Simulation summary

Compound; Symmetry; Case; Functional; Remark; Result; experiment
La2PdO2; No. 139; (100) surface, 3.9-Å-thick slab; HSE06 hybrid DFT; -; computed smallest direct gap 1.670 eV; -
La2PtNi3As4; No. 21; substitutional Co on the Ni site (5-fold site), 1 out of 9; GGA-PBEsol; -; DOS near EF (about ±0.4 eV) 0.500 states/eV per atom; -
MgY4AuZn2; No. 166; -; DFT-LDA; -; DOS near EF (about ±0.4 eV) 0.878 states/eV per atom; -
Rh6CuAl5; No. 65; (010) surface, 12.6-Å-thick slab; r²SCAN+D3(BJ)-ATM; -; DOS near EF (about ±0.2 eV) 0.411 states/eV per atom; -
YNiSn; No. 157; -; OFR2; -; DOS near EF (about ±0.4 eV) 0.451 states/eV per atom; -
TaWS3Te; -; sheet; HSE06 hybrid DFT; -; DOS near EF (about ±0.4 eV) 0.371 states/eV per atom; -
Mg2Cd3S2Se3; Cm; (010) surface, 6.3 Å film; MACE-MPA-0+D3(BJ) (machine-learned potential); -; E_surf 0.57 J/m2; -
PdGeS; No. 29; neutral Ge monovacancy, 24-atom host supercell, chemical potentials taken from the elemental phases; GGA-PBEsol; -; E_form 3.11 eV; -
Hf5RuZn4; No. 123; -; GGA-PBEsol; -; "elastic constant C33 171.4 GPa; elastic constant C44 81.15 GPa; Poisson's ratio (Hill) 0.322"; -
Co2ZrSi2; No. 139; substitutional In on the Co site, 25% In doping; WC; -; DOS near EF (about ±0.4 eV) 0.551 states/eV per atom; -
RaAs2O6; P-31m; neutral As vacancy, 27-atom cell; OFR2; -; "total magnetic moment per cell 5 Bohr magnetons; maximum site-projected spin moment 0.590 Bohr magnetons"; -
BaCuP2O7; No. 2; neutral O monovacancy (site 6 of 7), 44-atom host supercell, chemical potentials taken from the elemental phases; r²SCAN+D3(BJ); doubtful: it includes the strain energy of another functional's geometry; E_form 4.60 eV; -
thallium(III) chloride; No. 12; -; rev-vdW-DF2; -; formation enthalpy -0.80 eV per atom; formation enthalpy = -315.1 kJ/mol (monoclinic, 298 K)
MnCoSb; Fm-3m; Pb substituting for Sb (site 1 of 2), 1 in 8; r2SCAN meta-GGA; -; "a-axis length 11.70 angstrom; average of the 10 shortest interatomic distances from the doping site 2.819 angstrom; volume change per atom 0.586 %"; -
PdNi3N; No. 12; neutral Ni monovacancy (site 2 of 3), 30-atom host supercell, chemical potentials taken from the elemental phases; PET-OMat-S (machine-learned potential); -; E_form 0.77 eV; -
potassium lanthanum sulfide; No. 166; -; GGA-PBEsol; -; cell volume per atom 28.2 A^3/atom; volume = 28.79 Å³/atom (300 K, diffraction)
Ge2AlTaO6; R3; sheet, 2 layers; r²SCAN+rVV10; -; energy of cleavage 0.27 J/m2; -
Ni3AgAl4; No. 123; (110) surface, 6.1-Å-thick slab; r²SCAN+rVV10; -; E_surf 1.76 J/m2; -
NaCl-type cerium monoxide; -; -; r2SCAN meta-GGA; -; "DOS near EF (about ±0.2 eV) 0.968 states/eV per atom; Fermi velocity averaged over the Fermi surface 2.093 10⁵ m/s"; -
SrRh2Zn2; I4/mmm; (100) surface, 10.6 Å film; r2SCAN meta-GGA; -; E_surf 1.23 J/m2; -
RbTlAu2I4; No. 23; -; GGA-PBEsol; -; θD from the mean sound velocity 69.25 K; -
HfZrAg2; No. 99; (110) surface, 7.3-Å-thick slab; PET-OMAD-S (machine-learned potential); -; E_surf 1.67 J/m2; -
6H-BaFeO3; -; substitutional Co on the Fe site (site 2 of 2), 1 out of 6; optB88-vdW; -; "DOS near EF (about ±0.4 eV) 0.319 states/eV per atom; spin polarisation near the Fermi level -22.30 %; total magnetic moment per cell 19.04 Bohr magnetons; maximum site-projected spin moment 3.587 Bohr magnetons"; -
lutetium(III) telluride; No. 70; neutral Lu monovacancy (site 1 of 2), periodic cell with 40 atoms; r2SCAN meta-GGA; -; "mean outward displacement of first-shell atoms from the defect site -0.031 angstrom; maximum host-atom displacement Δr_max 0.256 angstrom"; -
CsNa3La2Ru2O12; No. 115; -; SevenNet-l3i5 (machine-learned potential); -; cell volume per atom 15.7 A^3/atom; -
AuSnAs; No. 5; -; optB88-vdW; -; cell volume per atom 26.3 A^3/atom; -
Rh6In3B2Sn2; P-62m; neutral Rh vacancy, 26-atom cell, from the pure elements; GGA-PBEsol; -; E_form 1.92 eV; -
Ti2CoCu3Al2; No. 6; substitutional In on the Al site (5-fold site), 12.5% In doping; OFR2; -; DOS near EF (about ±0.4 eV) 0.678 states/eV per atom; -
Ba2Nb5O9; No. 123; substitutional Ag on the Nb site (5-fold site), 1 out of 10; AM05; -; DOS near EF (about ±0.4 eV) 0.147 states/eV per atom; -
Ge6SnSe8; -; substitutional As on the Se site (site 4 of 4) in a sheet, 1 out of 16; GGA-PBEsol; -; "a-axis length 9.044 angstrom; lattice parameter b 9.112 angstrom; thickness between the outermost atoms 3.344 angstrom; average of the 3 shortest interatomic distances from the doping site 2.576 angstrom; change in the in-plane area per atom -0.433 %"; -
Pd2SeS3; No. 4; substitutional Te on the Se site, 1 out of 4; HSE06 hybrid DFT; doubtful: it includes the strain energy of another functional's geometry; substitution energy 0.17 eV; -
calcium orthovanadate; No. 12; substitutional Ti on the vanadium site, 1 out of 8; HSE06 hybrid DFT; -; "a-axis length 10.20 angstrom; lattice parameter b 5.518 angstrom; length of lattice vector c 6.697 angstrom; average of the 4 shortest interatomic distances from the doping site 1.812 angstrom; volume change per atom 2.375 %"; -